Simulation summary

According to MS1, the (100) facet of SnSe3 in P2_1/m, No. 11 (11.2 Å film) has an E_vac − E_CBM of 4.44 eV. According to MS-PBEl, a neutral vacancy on the Y sublattice (V_{Y}) in LaYO3 in P-6m2, No. 187 (30-atom cell) has a calculated largest eigenvalue gap in the neighborhood of the Fermi level of 2.766 eV and a calculated E_LUMO − E_HOMO of 0.000 eV. According to HSE06 hybrid DFT, chalcopyrite CdGeAs2 in I-42d has a calculated largest eigenvalue gap in the neighborhood of the Fermi level of 0.614 eV and a calculated E_LUMO − E_HOMO of 0.614 eV. Measurements on CdGeAs2 (I-42d) find a band gap of 0.53 eV. At the PET-OMAD-S (machine-learned potential) level, Ti3Ir in Fm-3m, No. 225 shows a longitudinal sound velocity vl (polycrystalline) of 4.793 km s⁻¹, an aggregate shear-wave velocity VS of 2.032 km s⁻¹ and a ΘD (elastic) of 277.3 K. In experiments on Ti3Ir (Pm-3n), the Debye temperature is 238 K (calorimetric, specific heat). At the r2SCAN meta-GGA level, TiCoRhAl in I-4m2, No. 119 shows a D(E) averaged from about 0.4 eV below to about 0.4 eV above EF of 0.328 states/eV per atom, a spin polarization near the Fermi level of 95.29 %, a modulus of rigidity (Hill average) of 99.40 GPa, an isotropic Young's modulus in the Voigt–Reuss–Hill (VRH) scheme of 253.9 GPa, a highest spin moment of any atom of 1.241 Bohr magnetons and a ν (Hill average) of 0.277. According to HSE03, a neutral Hf self-interstitial (Hf_{i}) in Hf5Zn in P4/mmm, No. 123 (24-atom cell) has a D(E) averaged from about 0.4 eV below to about 0.4 eV above EF of 0.927 states/eV per atom. According to r2SCAN meta-GGA, Sc4AsSe4 in I4/m, No. 87 has a V/N of 22.5 Å^3/atom. According to HSE06 hybrid DFT, a neutral Sn antisite on the Au site (Sn_{Au}) in AuSn4Sb3 in Pmn2_1, No. 31 (32-atom cell) has a D(E) averaged from about 0.4 eV below to about 0.4 eV above EF of 0.225 states/eV per atom. At the r2SCAN+D3(BJ) level, C substituting for N (site 2 of 5) in Ga2Al4N5As in Cm (1 in 10) shows a D(E) averaged from about 0.4 eV below to about 0.4 eV above EF of 0.023 states/eV per atom. At the rev-vdW-DF2 level, Sn3Ge5Se8 in Cm, No. 8 shows a SnSe–GeSe mixing energy (Pnma endmembers as reference) of 7.066 meV per atom and a hole conductivity effective mass (directional harmonic mean) of 0.401 m_e. According to rVV10, Ga on the Cu site (Ga_{Cu}) (site 1 of 2) in enargite-type Cu3PSe4 (1 in 12) (remark: doubtful: it includes the strain energy of another functional's geometry) has an energy of substitution of 0.28 eV. At the r2SCAN meta-GGA level, Pt5Pd4 in Immm, No. 71 shows a calculated band gap of 0.00 eV.